Task: estimate the HSE06 result for C on N's site in beta-Si3N4 (P63/m) (charge 0, spin 1/2, on the N site with 3 Si at a mean 1.73 Å, about C3h symmetry, nucleus: N with 3 Si at 1.74 Å, 2.84 Å from the atom with the most spin, mean of 2 alike).
Answer: net p spin on the atom (in its PAW sphere) 0.043 electrons

Task: estimate the ωB97M-V//ωB97X-D3(BJ) result for the gas-phase dissociative ionization e⁻ + AlH2(OEt) → AlH(OEt)⁺ + H + 2 e⁻ (remark: not checked against measurements).
Answer: thermochemical threshold energy at 0 K 10.27 eV

Q: What does DD-r²SCAN give for interstitial Fe next to interstitial H in diamond cubic Si (Fd-3m) (net spin 2 μB at charge +1 and 3 μB at charge 0, in a metastable form at charge 0)?
A: The mass-weighted displacement ΔQ between the charge states (+1/0) is 2.41 amu^½ Å and the largest displacement of an atom between the charge states (+1/0) is 0.74 Å.

Task: estimate the r2SCAN result for an H atom (neighbours In at 1.82 Å (which has 4 O), In at 1.96 Å (5 O); nearest O at 2.52 and 2.53 Å) at interstitial H (charge -1; as H on metal; nearest metals In at 1.8 Å, In at 2.0 Å, Ga at 2.7 Å, Zn at 2.7 Å and Zn at 3.0 Å) in a-InGaZnO4 (remark: such values missed their lab check, which had only other elements; a learned potential made the glass; usually not the lowest form at this charge; includes a lasting rearrangement of the glass).
Answer: quadrupole coupling C_Q of ²H 0.060 MHz and field-gradient asymmetry η 0.25

Q: What does RPBE give for CsCl-type CaTl (Pm-3m)?
A: The lattice constant a is 3.972 Å.
Experiment gives it a = 3.847 Å (diffraction).

Q: What does r2SCAN give for monoclinic (P21/c) Hf0.5Zr0.5O2 with La on 18.8% of the cation sites and compensating vacancies on 4.69% of the O sites (stress-free, one quasi-random Hf13Zr13La6O61 cell) (remark: not checked against measurements; the monoclinic phase is strongly distorted)?
A: The mean optical permittivity is 4.55.

Q: What does LAK with a full core hole on r²SCAN geometries give for an O atom (neighbours Ga at 1.85 Å (which has 4 O), Ga at 1.96 Å (4 O), Zn at 2.05 Å (4 O), Zn at 2.13 Å (5 O)) in a-In–Ga–Zn–O with cation ratio In:Ga:Zn = 1:3:6 (defect-free, quenched sample 1, 1 eV broadening, energy scale calibrated to ZnO's measured peak) (remark: not checked against measurements; a learned potential made the glass)?
A: The peak cross-section of the O K-edge absorption (the only peak) is 1.29 Mb.

Task: estimate the PBEsol result for the polar Pca2₁ phase of Hf0.25Zr0.75O2 with 12.5 cat.% Gd and compensating vacancies on 3.12% of O sites (stress-free, one quasi-random Zr21Hf7Gd4O62 cell, single domain, axis 1 the long one and 3 along the polarization as counted from fluorite) (remark: not checked against measurements; the polar phase is strongly distorted; a more distorted form of the stress-free polar phase is lower; linear only in small strains).
Answer: elastic constant C11 303 GPa, elastic constant C22 371 GPa, elastic constant C33 362 GPa, elastic constant C23 124 GPa, elastic constant C13 90 GPa and elastic constant C12 108 GPa

Task: estimate the r2SCAN result for silicon carbide (SiC) (P63mc, #186) (4H polytype, in shear on (11-22) along [-1-123], other stresses relaxed).
Answer: true shear stress (at 1.4% shear strain) 2.64 GPa, true shear stress (at 3.5% shear strain) 6.45 GPa, true shear stress (at 7% shear strain) 12.4 GPa, true shear stress (at 10.5% shear strain) 17.8 GPa, true shear stress (at 14% shear strain) 22.5 GPa and true shear stress (at 17.5% shear strain) 26.6 GPa

Q: What does RPBE//rev-vdW-DF2 give for Ta((CH3)3CN)(CH3NCH2)(N(CH3)2)2 adsorbed on Si-terminated TaSi2(10-12) (remark: the same calculation in rev-vdW-DF2 missed its lab check)?
A: The formation energy (against Ta(s), CH4(g), NH3(g) and H2(g)) is 10.36 eV.

Q: What does LAK on r²SCAN geometries give for In-doped Si (Fd-3m, 7.7×10²⁰ cm⁻³, 1.56 at.% substitutional In) (periodic array of neutral dopants, at the undoped r2SCAN lattice, no spin-orbit coupling) (remark: not checked against measurements; the mass is rough, as the band is strongly mixed)?
A: The band velocity relative to the undoped band's (corrected for the array's band folding, at the Fermi surface) is 0.95.

Q: What does LDA give for t-HfO2 (P42/nmc) (clamped to the polar phase's (111) plane at -3% biaxial strain, in its own lowest orientation) (remark: the same calculation in r2SCAN+rVV10 missed its lab check; the tetragonal cell is distorted, and is tetragonal only on average)?
A: The mean static permittivity (at fixed strain) is 20.4, the static permittivity normal to the film (at fixed strain, with its fourfold axis at about 55° to the film's normal) is 12.7, the lowest principal static permittivity (at fixed strain) is 12.4, the middle principal static permittivity (at fixed strain) is 16.4 and the highest principal static permittivity (at fixed strain) is 32.4.

Task: estimate the ωB97M-V without VV10//ωB97X-D3(BJ) result for gaseous GaCl2I (name: dichloroiodogallium).
Answer: dipole moment 1.01 D

Task: estimate the RPBE//rev-vdW-DF2 result for the reaction Ru(CH3)(CO)* → Ru(CO)* + CH3* on Ru(0001) (remark: this method puts whole depositions too far uphill).
Answer: reaction energy (each species adsorbed separately) 0.26 eV

Task: estimate the r²SCAN+rVV10 result for the reaction BH3(g) → BH2* + H* (dissociative adsorption) at the two atoms of one dimer (bare Si and bare Si) on clean Si0.25Ge0.75(001)-(2×1) with ain-plane = a_Si (ε = −3.0%) (2.36 nm² cell) (remark: one random arrangement of the alloy).
Answer: zero-point correction to the activation barrier (from the adsorbed state) -0.05 eV, zero-point correction to the transition-state energy (relative to the separated reactants) 0.05 eV, zero-point correction to the adsorption energy before reaction 0.10 eV and zero-point correction to the reaction energy (from the separated reactants to the product) 0.07 eV

Task: estimate the harmonic transition-state theory on optB88-vdW//rev-vdW-DF2 result for the reaction HCl* → Cl* + H* on Si-terminated C54-TiSi2(111) precovered with 7.3 Cl per nm² (1.36 nm² cell) (remark: the same calculation in rev-vdW-DF2 missed its lab check on clean surfaces' barriers; the surface itself rearranges; the layer rearranges into a lower form than its reference; the layer has a lower arrangement that the search missed; counts from the reactant's rearranged layer; the top may be too high, as its layer is in a higher form than the reactant's; may include a further rebuilding of the surface).
Answer: log10 of the forward rate constant in s⁻¹ (200 °C) 8.9, log10 of the forward rate constant in s⁻¹ (300 °C) 9.4 and log10 of the forward rate constant in s⁻¹ (400 °C) 9.7

Q: What does harmonic transition-state theory on RPBE//rev-vdW-DF2 give for the reaction SiBr3I* → SiBr2I* + Br* on Si-terminated tetragonal MoSi2(112)?
A: The log10 of the backward rate constant in s⁻¹ (300 °C, per site at unit coverages) is 0.2 and the log10 of the reaction probability per collision from the gas (300 °C) is -5.9.

Q: What does ωB97M-V//ωB97X-D3(BJ) give for the reactant complex of the gas-phase abstraction Ir(acac)(CO)2 + NH2 → Ir(CH3C(O)CHC(CH2)O)(CO)2 + NH3 (doublet; acac: acetylacetonate) (remark: not checked against measurements)?
A: The enthalpy at 298 K relative to the separated reactants is -11.0 kJ/mol.

Task: estimate the TASK on r²SCAN geometries result for 4H-SiC (P63mc) doped with arsenic to 1.3×10²¹ cm⁻³ (2.78% of the silicon sites) (periodic array of neutral dopants, site beside 4 C (quasi-cubic), at the undoped r2SCAN lattice, site symmetry 3m, no spin-orbit coupling) (remark: not checked against measurements; another form is close in energy, and other methods may prefer it).
Answer: Fermi level above the conduction band edge (undoped host with as many electrons in jellium) 0.433 eV

Task: estimate the r²SCAN+rVV10 result for tricarbonyl(1,3-cyclohexadiene)ruthenium adsorbed on bare TiN(100) (coverage 0.86 per nm², intact).
Answer: net Bader charge on the adsorbate -1.12 e and work function change on adsorption 0.28 eV

Q: What does HSE06 give for one N atom replacing one O atom in amorphous Ga-Zn oxide (Ga:Zn atomic ratio 1:5) (mean over 4 sites with 1 Ga + 3 Zn around the replaced O) (remark: a learned potential made the glass; not checked against measurements, and a related check on crystals missed; a single hole may be bound too weakly)?
A: The transition level below conduction band (+1/0) is 1.19 eV, the transition level below conduction band (0/-1) is 1.18 eV, the transition level above valence band (+1/0) is 1.33 eV and the transition level above valence band (0/-1) is 1.34 eV.

Q: What does CCSD(T)//ωB97X-D3(BJ) give for GaClI → GaCl + I (gas phase) (remark: not checked against measurements)?
A: The bond dissociation energy at 0 K is 0.80 eV.

Task: estimate the r²SCAN-D4//ωB97X-D3(BJ) result for the gas-phase ion-pair formation e⁻ + NHMe → CH3⁺ + NH⁻ + e⁻ (parent molecule: methylaminyl radical) (remark: not checked against measurements).
Answer: thermochemical threshold energy at 0 K 13.07 eV

Q: What does HSE06 give for interstitial tungsten (W_i) in zincblende SiGe (F-43m, #216) (an ordered alloy, in its lowest form at each charge) (remark: not checked against measurements)?
A: The change in formation energy at a hydrostatic volume change of -1.5% (charge +1, Fermi level at the valence band top) is 56 meV, the change in formation energy at a hydrostatic volume change of +1.5% (charge +1, Fermi level at the valence band top) is -51 meV, the change in formation energy at -2% biaxial strain in the (001) plane in the most favourable orientation (charge +1, Fermi level at the valence band top) is 197 meV, the change in formation energy at +2% biaxial strain in the (001) plane in the most favourable orientation (charge +1, Fermi level at the valence band top) is 87 meV, the change in formation energy at -1% strain under uniaxial stress along [110] in the most favourable orientation (charge +1, Fermi level at the valence band top) is 90 meV and the change in formation energy at +1% strain under uniaxial stress along [110] in the most favourable orientation (charge +1, Fermi level at the valence band top) is 15 meV.

Task: estimate the r²SCAN + Boltzmann transport with a constant mean free path result for MgCu2 (Fd-3m, #227) (r2SCAN structure) (remark: this method missed its lab check).
Answer: apparent carrier density from the size of the mean Hall coefficient at 295 K 3.26 ×10²² cm⁻³ and Hall mobility at 295 K per nm of mean free path 2.39 cm²/(V s)

Task: estimate the r²SCAN+rVV10 result for Sn-doped tetragonal ZrO2 (P42/nmc) with 3.12% of the cation sites substituted (stress-free, one quasi-random Zr31SnO64 cell) (remark: this method missed its lab check).
Answer: mean static permittivity (at fixed strain) 50.8, lowest principal static permittivity (at fixed strain) 19.2, middle principal static permittivity (at fixed strain) 64.0 and highest principal static permittivity (at fixed strain) 69.1

Task: estimate the PBEsol + Landauer transport result for the C11b WSi2(110) / 4 atomic planes of bcc Ta(110) / C11b WSi2(110) junction (listed from the bottom up, matched at 3:7:3 surface cells, strained by up to 1.9%, each crystal's close-packed rows turned from the last one's by 6° then 6°) (remark: the same calculation in r2SCAN missed its lab check on sharp joins of pure metals; an idealized interface; sensitive to the cell, as the crystal has few channels).
Answer: specific resistance 8.88 fΩ m², mean electron reflection probability 54.7 % and Landauer conductance per area 0.06157 ×10¹⁵ S/m²

Q: What does RPBE on r²SCAN+rVV10 geometries give for single Mn atom on free-standing ML 1T-PtSe2 with a top-bottom Se vacancy pair at the shortest possible separation (remark: the same calculation in r2SCAN+rVV10 missed its lab check)?
A: The energy relative to the free atom (at the transition state for passing through) is -2.85 eV and the energy relative to an adatom on the pristine sheet (at the transition state for passing through) is -1.43 eV.

Q: What does LAK on r²SCAN geometries give for an H that isn't a hydroxyl's at interstitial H (charge 0; with a neutral H atom or a hole on O) in a-In–Ga–Zn–O with cation ratio In:Ga:Zn = 5:1:6 (remark: a learned potential made the glass; such forms are almost never the stable ones; most sites ionize in HSE06)?
A: The isotropic ¹H hyperfine coupling (mean over 10 sites) is 588 MHz, the isotropic ¹H hyperfine coupling (lowest of 10 sites) is 293 MHz, the isotropic ¹H hyperfine coupling (highest of 10 sites) is 899 MHz and the scatter (1σ) of the isotropic ¹H hyperfine coupling (over 10 sites) is 188 MHz.

Task: estimate the B3LYP-D4/C-PCM with no outer waters result for Zn(C2H3O2)(H2O)5⁺ (aq) (octahedral, singlet, ligand bound by 1 carboxyl O; ligand, in any protonation state: acetate).
Answer: highest harmonic wavenumber 3828 cm-1

Q: What does ωB97M-V//ωB97X-D3(BJ) give for the gas-phase dissociative electron attachment e⁻ + ReO3Me → ReO3 + CH3⁻ (remark: not checked against measurements)?
A: The thermochemical threshold energy at 0 K is 3.39 eV.

Task: estimate the scalar-relativistic r²SCAN result for a single gas-phase pair of neutral Fe and Cu atoms (lowest electronic state found, spin-unrestricted).
Answer: expectation value of S² (0.6 Å apart) 3.75, expectation value of S² (0.7 Å apart) 3.75, expectation value of S² (0.8 Å apart) 3.75, expectation value of S² (0.9 Å apart) 3.75, expectation value of S² (1 Å apart) 3.76 and expectation value of S² (1.1 Å apart) 3.76